First-principles data

Task: estimate the DFT-r2SCAN result for YAgSn (space group No. 186).
Answer: cell volume per atom 23.8 Å³ per atom

Q: What does DFT-r2SCAN give for Nb$_{5}$Ge$_{3}$C (space group No. 193)?
A: The cell volume per atom is 15.3 Å³ per atom.

Task: estimate the DFT-r2SCAN result for CaPb$_{2}$RuO$_{6}$ (space group No. 148).
Answer: cell volume per atom 13.8 Å³ per atom

Task: estimate the B3LYP result for ordered Cd$_{0.75}$Zn$_{0.25}$Te (space group No. 121).
Answer: cell volume per atom 35.5 Å³ per atom

Q: What does DFT-HSE06 give for CaCuSF (space group No. 129)?
A: The cell volume per atom is 15.3 Å³ per atom.

Q: What does DFT-r2SCAN give for Pd7InAs2 (space group I4/mmm)?
A: The cell volume per atom is 16.4 Å³ per atom.

Task: estimate the r2SCAN+rVV10 result for Sr3Al2O6 (space group I4/mmm).
Answer: cell volume per atom 12.8 Å³ per atom

Task: estimate the rev-vdW-DF2 result for Ge$_{3}$Te$_{4}$ (space group No. 160).
Answer: cell volume per atom 29.6 Å³ per atom

Q: What does r2SCAN+U give for NiIrO$_{4}$ (space group No. 65)?
A: The cell volume per atom is 10.4 Å³ per atom.

Task: estimate the DFT-r2SCAN result for Mn$_{3}$As (space group No. 63).
Answer: cell volume per atom 14.9 Å³ per atom

Q: What does DFT-r2SCAN give for KSmMo2O8 (space group I-4)?
A: The cell volume per atom is 14.0 Å³ per atom.

Task: estimate the PBE0 result for In$_{2}$SiO$_{5}$ (space group No. 15).
Answer: cell volume per atom 12.5 Å³ per atom

Task: estimate the DFT-r2SCAN result for Ti$_{4}$Ni$_{2}$P$_{3}$ (space group No. 38).
Answer: cell volume per atom 13.1 Å³ per atom

Q: What does DFT-r2SCAN give for Zr$_{2}$BeAs (space group No. 11)?
A: The cell volume per atom is 17.0 Å³ per atom.

Task: estimate the DFT-r2SCAN result for CsPtHg$_{3}$ (space group No. 221).
Answer: cell volume per atom 30.9 Å³ per atom

Task: estimate the DFT-r2SCAN result for Ca$_{2}$CdN$_{2}$ (space group No. 139).
Answer: cell volume per atom 17.1 Å³ per atom

Q: What does r2SCAN+rVV10 give for In$_{6}$MoO$_{12}$ (space group No. 148)?
A: The cell volume per atom is 12.2 Å³ per atom.

In experiments on BaB6 (Pm-3m), the volume is 11.11 Å³/atom (diffraction).
Task: estimate the r2SCAN+rVV10 result for BaB6 (space group Pm-3m).
Answer: cell volume per atom 11.1 Å³ per atom

Q: What does r2SCAN+rVV10 give for Ni$_{2}$Bi$_{3}$ (space group No. 167)?
A: The cell volume per atom is 21.9 Å³ per atom.

Q: What does DFT-r2SCAN give for AgHg$_{2}$InS$_{4}$ (space group No. 31)?
A: The cell volume per atom is 25.3 Å³ per atom.

Task: estimate the r2SCAN+rVV10 result for HfBeBi (space group No. 63).
Answer: cell volume per atom 20.8 Å³ per atom

Measurements on CaGa4O7 (C2/c) find a volume of 13.36 Å³/atom (diffraction).
Q: What does DFT-HSE06 give for CaGa$_{4}$O$_{7}$ (space group No. 15)?
A: The cell volume per atom is 13.6 Å³ per atom.

Experimentally, RhTe2 (Pa-3) has a volume of 22.27 Å³/atom (diffraction).
Task: estimate the vdW-DF-cx result for 1T-RhTe2 (space group P-3m1).
Answer: cell volume per atom 23.6 Å³ per atom

As measured, NiSi (Pnma) has a volume of 12.15 Å³/atom (diffraction).
Q: What does DFT-r2SCAN give for NiSi (space group No. 59)?
A: The cell volume per atom is 11.3 Å³ per atom.

Q: What does DFT-r2SCAN give for K$_{5}$Bi$_{2}$Sb$_{2}$ (space group No. 12)?
A: The cell volume per atom is 41.3 Å³ per atom.

Q: What does r2SCAN+U+rVV10 give for Cu$_{2}$CoTeO$_{6}$ (space group No. 73)?
A: The cell volume per atom is 10.9 Å³ per atom.

In experiments on BeAl2O4 (Pnma), the volume is 8.14 Å³/atom (diffraction).
Task: estimate the r2SCAN+rVV10 result for olivine-type BeAl$_{2}$O$_{4}$.
Answer: cell volume per atom 8.1 Å³ per atom

Task: estimate the vdW-DF-cx result for Hg$_{3}$SeS$_{2}$ (space group No. 5).
Answer: cell volume per atom 24.1 Å³ per atom

Task: estimate the DFT-r2SCAN result for HfZr4C5 (space group R-3m).
Answer: cell volume per atom 13.0 Å³ per atom

Measurements on TiGa3 (I4/mmm) find a volume of 15.75 Å³/atom (diffraction).
Task: estimate the DFT-r2SCAN result for D022-TiGa3 (space group I4/mmm).
Answer: cell volume per atom 15.4 Å³ per atom

In experiments on ScPt (Pm-3m), the volume is 17.48 Å³/atom (diffraction).
Q: What does DFT-r2SCAN give for B2 ScPt (space group No. 221)?
A: The cell volume per atom is 17.7 Å³ per atom.

Task: estimate the DFT-r2SCAN result for BiInS2 (space group R-3m).
Answer: cell volume per atom 26.2 Å³ per atom